DFT results

formula & space group & case & measured & theory & remark & result \\
\hline
Ga$_{4}$AlAs$_{3}$N$_{2}$ & C2 & - & - & r2SCAN & doubtful & mean electronic relative permittivity 9.766; long-wavelength refractive index (mean over directions) 3.125 \\
EuLaPt2Zn2 & P-3m1 & - & - & MACE-MPA-0 (machine-learned potential) & - & elastic constant C44 22.48 GPa; Poisson's ratio (Hill average) 0.376; longitudinal speed of sound in a polycrystal 2.998 km/s; transverse speed of sound in a polycrystal 1.339 km/s; elastic Debye temperature 158.9 K \\
orthorhombic LaScO$_{3}$ & - & (001)-plane biaxial strain: -0.8% & LaScO3 (Pnma): a = 5.794, b = 8.095, c = 5.678 Å (295 K, on the paper's own axes); unstrained LaScO3 (perovskite, Pnma): density = 5.786 g/cm³ (from unit-cell volume) & r2SCAN & - & lattice constant a 5.749 Å; lattice constant b 8.032 Å; lattice constant c 5.715 Å; density 5.835 g/cm³; mean distance to the nearest neighbour 2.152 Å; shortest distance from Sc to its first shell of neighbours 2.093 Å \\
Sr$_{2}$Sn$_{4}$SbAs$_{3}$ & Cm & - & - & optB88-vdW & - & energy of mixing from SrSn2Sb2 and SrSn2As2 in the R-3m structure 9.357 meV/atom \\
LaPtCu$_{2}$ & R3m & - & - & HSEsol & - & density of states within about 0.2 eV of the Fermi level 0.334 states/eV per atom; mean Fermi velocity 5.756 10⁵ m/s \\
CdHgSTe & Cm & - & - & PET-OMAD-S (machine-learned potential) & - & shear modulus (Hill average) 14.05 GPa; Young's modulus (Hill average) 38.37 GPa; Poisson's ratio (Hill average) 0.366; longitudinal speed of sound in a polycrystal 3.154 km/s; transverse speed of sound in a polycrystal 1.451 km/s; elastic Debye temperature 157.7 K \\
AuAgF$_{6}$ & P312 & - & - & SevenNet-0 (machine-learned potential) & - & lowest optical phonon at the zone centre (negative if imaginary) 73.72 cm⁻¹ \\
NbPtAl$_{2}$ & P4/mmm & +0.75% [001] uniaxial strain & - & WC & - & density of states within about 0.2 eV of the Fermi level 0.453 states/eV per atom; mean Fermi velocity 4.319 10⁵ m/s; energy relative to the unstrained cell 0.141 meV/atom; uniaxial stress, positive in tension 0.252 GPa \\
CaNa$_{2}$SiSTe$_{3}$ & Cm & - & - & PET-OMat-S (machine-learned potential) & - & bulk modulus 21 GPa \\
LiCaRuGa$_{3}$ & R3m & (0001)-plane biaxial strain: -0.75% & - & OFR2 & - & calculated band gap 0.00 eV \\
HfZrAl$_{2}$ & Amm2 & - & - & MS2 & - & density of states within about 0.2 eV of the Fermi level 0.613 states/eV per atom; mean Fermi velocity 4.529 10⁵ m/s \\
InAl3N3P & P3m1 & - & - & r2SCAN & without LO-TO splitting & highest zone-center phonon frequency 738 cm-1 \\